DFT results

r²SCAN+rVV10 run on rhombohedral Ge3Sc2SeTe5 [R3m, No. 160] (remark: without LO-TO splitting) finished: highest-frequency Γ mode without LO–TO splitting = 260 cm⁻¹
DFT-PBEsol run on AgAlO2 [Pna21] (remark: without LO-TO splitting) finished: highest-frequency Γ mode without LO–TO splitting = 844 cm⁻¹; vs observed: AgAlO2 (3-layer polytype, R-3m): highest zone-centre phonon = 711 cm⁻¹ (powder, Raman)
DFT-r2SCAN run on tetragonal BaYSe2F [P4/mmm, No. 123] (remark: without LO-TO splitting) finished: highest-frequency Γ mode without LO–TO splitting = 423 cm⁻¹
DFT-PBEsol run on tetragonal YCuGa5 [P4/mmm, No. 123] (remark: without LO-TO splitting) finished: highest-frequency Γ mode without LO–TO splitting = 227 cm⁻¹
rVV10 run on ZnAsS3 [C2/m], +1.5% biaxial strain in the (001) plane, other dimensions held (remark: without LO-TO splitting) finished: highest-frequency Γ mode without LO–TO splitting = 372 cm⁻¹
DFT-PBEsol run on CrB-type YGe [Cmcm] (remark: without LO-TO splitting) finished: highest-frequency Γ mode without LO–TO splitting = 212 cm⁻¹
rVV10 run on 3R-NbS2 [R3m], +0.75% shear strain between [11-20] and [1-100] (remark: without LO-TO splitting) finished: highest-frequency Γ mode without LO–TO splitting = 370 cm⁻¹; vs observed: unstrained NbS2 (3-layer polytype, R3m): highest zone-centre phonon = 450 cm⁻¹ (Raman spectroscopy)
DFT-PBEsol run on monoclinic NbW4Mo [C2/m, No. 12], external pressure of 4 GPa (remark: without LO-TO splitting) finished: highest-frequency Γ mode without LO–TO splitting = 278 cm⁻¹
PET-MAD-S 1.6 (machine-learned potential) run on orthorhombic Al2NP [Pmn21, No. 31] (remark: without LO-TO splitting) finished: highest-frequency Γ mode without LO–TO splitting = 635 cm⁻¹
r²SCAN+D3(BJ)-ATM run on rhombohedral CsICl6 [R-3m, No. 166] (remark: without LO-TO splitting) finished: highest-frequency Γ mode without LO–TO splitting = 288 cm⁻¹
DFT-r2SCAN run on tetragonal KGaSiS4 [I-4, No. 82] (remark: without LO-TO splitting) finished: highest-frequency Γ mode without LO–TO splitting = 508 cm⁻¹
MACE-MPA-0 (machine-learned potential) run on tetragonal TiRh4 [I4/mmm, No. 139], at the lattice parameters of CrRh4 (remark: without LO-TO splitting) finished: highest-frequency Γ mode without LO–TO splitting = 212 cm⁻¹
DFT-PBEsol run on Rh3Sb [I4/mmm] (remark: without LO-TO splitting) finished: highest-frequency Γ mode without LO–TO splitting = 219 cm⁻¹
BEEF-vdW run on cubic ordered CsSr0.5Ca0.5Br3 [Fm-3m, No. 225] (remark: without LO-TO splitting) finished: highest-frequency Γ mode without LO–TO splitting = 182 cm⁻¹
DFT-PBEsol run on RbBrF2 [P63/mmc], +2% biaxial strain in the (0001) plane (remark: without LO-TO splitting) finished: highest-frequency Γ mode without LO–TO splitting = 506 cm⁻¹
PET-OMAD-S+D3(BJ) (machine-learned potential) run on orthorhombic N2O [Pnma, No. 62], external pressure of 1 GPa (remark: without LO-TO splitting) finished: highest-frequency Γ mode without LO–TO splitting = 2345 cm⁻¹
HSE06+D3(BJ) run on monoclinic ordered In0.75Ga0.25Te0.5Se0.25S0.25 [Cm, No. 8], [001]–[010] shear strain: +2.25% (remark: without LO-TO splitting) finished: highest-frequency Γ mode without LO–TO splitting = 296 cm⁻¹
SevenNet-0 (machine-learned potential) run on orthorhombic ordered BaPdSi0.5Ge2.5 [Amm2, No. 38], [010]–[100] shear strain: +3.6% (remark: without LO-TO splitting) finished: highest-frequency Γ mode without LO–TO splitting = 297 cm⁻¹
DFT-PBEsol run on ZrAuAl [P63/mmc], +3% uniaxial strain along [11-20] (remark: without LO-TO splitting) finished: highest-frequency Γ mode without LO–TO splitting = 314 cm⁻¹
DFT-PBEsol run on double perovskite Sr2AlTaO6 [Fm-3m], -2.4% uniaxial strain along [001] (remark: without LO-TO splitting) finished: highest-frequency Γ mode without LO–TO splitting = 882 cm⁻¹
DFT-r2SCAN run on K2AgOI [P4/mmm] (remark: without LO-TO splitting) finished: highest-frequency Γ mode without LO–TO splitting = 548 cm⁻¹
DFT-PBEsol run on rhombohedral NaBiS2 [R-3m, No. 166] (remark: without LO-TO splitting) finished: highest-frequency Γ mode without LO–TO splitting = 252 cm⁻¹
DFT-PBEsol run on monoclinic ordered BeSiP1.5Sb0.5 [C2, No. 5] (remark: without LO-TO splitting) finished: highest-frequency Γ mode without LO–TO splitting = 592 cm⁻¹
DFT-PBEsol run on tetragonal LaHg3Al [I4mm, No. 107], biaxial ε∥ = +1%, (001) plane (remark: without LO-TO splitting) finished: highest-frequency Γ mode without LO–TO splitting = 306 cm⁻¹
DFT-r2SCAN run on rhombohedral MgMnC2O6 [R-3, No. 148] (remark: without LO-TO splitting) finished: highest-frequency Γ mode without LO–TO splitting = 1441 cm⁻¹
DFT-PBEsol run on K2NaAs [F-43m] (remark: without LO-TO splitting) finished: highest-frequency Γ mode without LO–TO splitting = 143 cm⁻¹
PET-OMat-S (machine-learned potential) run on omega-Nb [P6/mmm, No. 191] (remark: without LO-TO splitting) finished: highest-frequency Γ mode without LO–TO splitting = 187 cm⁻¹
DFT-r2SCAN run on InGaAl2N4 [Cm] (remark: without LO-TO splitting) finished: highest-frequency Γ mode without LO–TO splitting = 753 cm⁻¹
DFT-PBEsol run on monoclinic HfMnAu4 [C2/m, No. 12], [010]–[100] shear strain: +1.5% (remark: without LO-TO splitting) finished: highest-frequency Γ mode without LO–TO splitting = 192 cm⁻¹
PET-OMAD-S (machine-learned potential) run on monoclinic ordered MgS0.25Se0.5Te0.25 [C2/m, No. 12] (remark: without LO-TO splitting) finished: highest-frequency Γ mode without LO–TO splitting = 316 cm⁻¹
DFT-r2SCAN run on trigonal In5AlAs6 [P3m1, No. 156], [1-100] axis strained by -2.25%, remaining dimensions unchanged (remark: without LO-TO splitting) finished: highest-frequency Γ mode without LO–TO splitting = 362 cm⁻¹
PET-MAD-S 1.6 (machine-learned potential) run on Hf2Si [I4/mcm], +2% uniaxial strain along [110], other dimensions held (remark: without LO-TO splitting) finished: highest-frequency Γ mode without LO–TO splitting = 318 cm⁻¹